Computed values

Task: estimate the AM05 result for TiHfMgSrO6 [F-43m, No. 216].
Answer: heat of formation -2.99 eV/atom

Task: estimate the optB88-vdW result for PtHfS4 [P2/m, No. 10].
Answer: average volume per atom 20.5 Å3/atom

Task: estimate the PET-OMat-S (machine-learned potential) result for Co2Rh [P-3m1, No. 164].
Answer: stiffness matrix element C44 87.89 GPa, Hill-averaged Poisson ratio 0.266, speed of sound (longitudinal, polycrystalline) 5.719 km s⁻¹, vt (polycrystal) 3.231 km s⁻¹ and elastic Debye temperature θD 464.8 K

Task: estimate the Stillinger-Weber (force field) result for a sheet of W2S3Se (+1.5% uniaxial strain along a shortest lattice vector).
Answer: energy relative to the unstrained structure 2.383 meV atom⁻¹ and uniaxial stress (tension positive) 1.757 N/m

Q: What does DFT-LDA give for an atomically thin sheet of NbHfS4 (in-plane εxx = εyy = -2%)?
A: The D(E) averaged from about 0.2 eV below to about 0.2 eV above EF is 0.350 states/eV per atom.

Q: What does GGA-PBE give for Ni6ScAsP3 [P-6m2, No. 187] (ε_[0001] = +2.4%, uniaxial)?
A: The lattice parameter a is 6.659 angstrom, the lattice parameter c is 3.636 angstrom, the ρ_calc is 6.717 g/cm³, the average nearest-neighbor distance is 2.319 angstrom, the shortest center-to-vertex distance in the Ni coordination polyhedron is 2.191 angstrom and the largest Ni–ligand distance in the first coordination shell is 2.784 angstrom.

Q: What does HSEsol give for Pb3S2Te [I4/mmm]?
A: The calculated band-gap energy is 0.33 eV.

Task: estimate the MACE-MPA-0 (machine-learned potential) result for Zr5MgBa4O15 [Cmmm, No. 65].
Answer: lowest ω_opt(Γ) (< 0 if imaginary) -214.4 1/cm

Q: What does PET-OMAD-S (machine-learned potential) give for Ta2Hf4CN5 [P-3m1, No. 164]?
A: The heat of formation is -1.54 eV/atom.

Q: What does r²SCAN give for GeSc2SeTe3 [Imm2] (at 1.5 GPa)?
A: The largest Se–ligand distance in the first coordination shell is 2.882 angstrom and the volume change is -3.123 %.

Q: What does r²SCAN give for GaSBr [Pmmn, No. 59] (ε_[010] = -3.6%, uniaxial)?
A: The calculated minimum direct band gap is 1.579 eV.

Q: What does PBE+D3 give for ZnCdSi2O6 [Cm]?
A: The conduction-band effective mass is 0.30 m_0.

Q: What does GGA-PBE give for ZrTi3Si4 [Pm] (+3.6% shear strain between [100] and [010])?
A: The average nearest-neighbor distance is 2.494 angstrom, the shortest center-to-vertex distance in the Zr coordination polyhedron is 2.639 angstrom and the largest Zr–ligand distance in the first coordination shell is 2.874 angstrom.

Task: estimate the revPBE result for AgF2 [P4_2/mnm, No. 136] (remark: doubtful: it includes the strain energy of another functional's geometry).
Answer: heat of formation -1.03 eV/atom
Experimentally, AgF2 (Pbca) has a formation enthalpy of -360 kJ/mol, or -1.244 eV/atom (298 K).

Task: estimate the HSE06@PBE result for AlB3N4 [C2/m, No. 12].
Answer: calculated minimum direct band gap 4.232 eV

Q: What does GGA-PBE give for WLaKO4 [I4mm, No. 107]?
A: The D(E) averaged from about 0.2 eV below to about 0.2 eV above EF is 0.409 states/eV per atom.

Q: What does GGA-PBEsol give for LuRbSe2 [R-3m, No. 166] (ε_[0001] = +3%, uniaxial)?
A: The average volume per atom is 29.4 Å3/atom.
In experiments on unstrained LuRbSe2 (R-3m), the volume is 29.06 Å³/atom (153 K, diffraction).

Q: What does PBE+D3(BJ) give for ordered AlSe0.125S0.875 [P3m1, No. 156] (at 0.5 gigapascals)?
A: The calculated band-gap energy is 1.24 eV.

Q: What does GFN1-xTB (tight binding) give for B6N5P [P-6m2, No. 187] (remark: without LO-TO splitting)?
A: The ω_max(Γ) is 2009 1/cm.

Task: estimate the RPBE result for In2GaAsSb2 [P3m1] (at 4.5 GPa).
Answer: calculated band-gap energy 0.00 eV

Task: estimate the SevenNet-l3i5 (machine-learned potential) result for ordered PdGe0.5Si0.5 [P2_1/m, No. 11].
Answer: average volume per atom 16.0 Å3/atom

Task: estimate the PET-OMAD-S (machine-learned potential) result for Ga4YN5 [Immm, No. 71].
Answer: lowest ω_opt(Γ) (< 0 if imaginary) -249.9 1/cm

Task: estimate the r²SCAN result for zinc-blende BP [F-43m, No. 216] (uniaxial [111] strain of +3%, laterally clamped).
Answer: energy relative to the unstrained structure 13.41 meV atom⁻¹ and uniaxial normal stress (compression negative) 11.93 GPa

Task: estimate the PET-OMat-S (machine-learned potential) result for MgCaNH [Imma, No. 74].
Answer: average volume per atom 13.7 Å3/atom

Task: estimate the PET-OMat-S (machine-learned potential) result for 10H-SiC [P3m1] (-3.6% uniaxial strain along [0001]).
Answer: energy relative to the unstrained structure 23.22 meV atom⁻¹ and uniaxial normal stress (compression negative) -19.82 GPa

Task: estimate the DFT-LDA result for SnVSe4 [P2/m, No. 10] (ε_[010] = -3%, uniaxial).
Answer: D(E) averaged from about 0.4 eV below to about 0.4 eV above EF 0.566 states/eV per atom and maximum site-projected spin moment 0.802 μ_B

Q: What does GGA-PBE give for Hf2ZrSiO8 [Pmm2] (on the lattice of Hf2ZrTiO8)?
A: The conduction-band effective mass is 0.37 m_0.

Q: What does GGA-PBE give for α-Si3N4 [P31c, No. 159] (+3% [11-20]/[0001] shear strain)?
A: The calculated minimum direct band gap is 4.675 eV.
As measured, unstrained Si3N4 (P31c) has an optical gap of 5.6 eV (powder, diffuse reflectance edge).

Q: What does GGA-PBE give for ZrSi2O6 [C222, No. 21] (in the unit cell of GeSi2O6)?
A: The calculated minimum direct band gap is 4.742 eV.

Q: What does GGA-PBE give for InBSb2 [R3m] (at 3 GPa)?
A: The calculated band-gap energy is 0.00 eV.

Task: estimate the PET-OMAD-S (machine-learned potential) result for ordered HgS0.2Se0.8 [I-4m2, No. 119].
Answer: lowest ω_opt(Γ) (< 0 if imaginary) 13.26 1/cm

Q: What does DFT-LDA give for Fe2CoPd2Ni3 [Pmm2]?
A: The D(E) averaged from about 0.2 eV below to about 0.2 eV above EF is 0.794 states/eV per atom, the spin polarization ratio near the Fermi energy is -62.85 % and the maximum site-projected spin moment is 2.914 μ_B.